Simulation summary

Crystal & Space group & System & Method & Remark & Result & measured \\
\hline
tetragonal InB₄PSb₄ & I4̄ & - & AFQMC & - & cohesive energy Ec 3.887 eV/atom & - \\
PtPd5 & P-6m2 & - & PET-OMat-S (machine-learned potential) & without LO-TO splitting & ω_max(Γ) 201 cm^-1 & - \\
monoclinic CaPbSn₂Te₄ & P2/m & - & GW (G0W0 from HSE06) & - & calculated smallest valence-to-conduction band gap at the same k-point 0.833 eV & - \\
Pt3SO5 & R3 & - & HSE06+D3(BJ) & - & incompressibility 85 GPa & - \\
AlB2As3 & I-4m2 & - & r2SCAN meta-GGA & - & mean atomic volume 17 Å^3/atom & - \\
monoclinic SbS₂ & C2/m & - & DFT-LDA & - & mean atomic volume 22 Å^3/atom & - \\
Be3ZnSe4 & P-43m & at 8 GPa & HSE06 hybrid DFT & - & calculated E_gap 3.4 eV & - \\
orthorhombic Fe₄AsP & Imma & - & GGA-PBEsol & not the ground state; doubtful: it relaxed to a cell whose proportions differ from the given one's by over 8%; without LO-TO splitting & ω_max(Γ) 444 cm^-1 & - \\
CaSnF6 & Fm-3m & - & HSE06 hybrid DFT & - & calculated smallest valence-to-conduction band gap at the same k-point 8.098 eV & - \\
quaternary Heusler VFeCoSi & - & - & GGA-PBEsol & - & electronic DOS in a window of about ±0.2 eV centered on the Fermi energy 0.561 states/eV per atom; average Fermi velocity 1.928 10⁵ m/s; spin polarization ratio near the Fermi energy 84.20 %; highest spin magnetic moment among all atomic sites 1.065 μ_B & - \\
tetragonal Sb & I4/mmm & - & GGA-PBEsol & - & mean atomic volume 26 Å^3/atom & Sb (R-3m): volume = 30.20 Å³/atom (diffraction) \\
KRhSe2 & R3m & -1.5% biaxial strain in the (0001) plane & PET-OMAD-S (machine-learned potential) & - & mean atomic volume 22 Å^3/atom & - \\
Li2Al2Se3Te & C2 & - & r2SCAN meta-GGA & - & direction-averaged optical dielectric constant 4.865; orientationally averaged refractive index in the long-wavelength limit 2.206 & - \\
hexagonal CuIn & P6₃/mmc & uniaxial strain ∥ [11̄00]: +1.5% & DFT-LDA & - & electronic DOS in a window of about ±0.2 eV centered on the Fermi energy 0.415 states/eV per atom; average Fermi velocity 10.61 10⁵ m/s; strain energy per atom 0.323 meV per atom; uniaxial tensile stress (negative in compression) 0.425 GPa & - \\
cubic Y₂PdAg & Fm3̄m & - & WC & - & calculated E_gap 0.0 eV & - \\
tetragonal CaWS₄ & I4₁/a & - & r2SCAN meta-GGA & - & mean atomic volume 24 Å^3/atom & - \\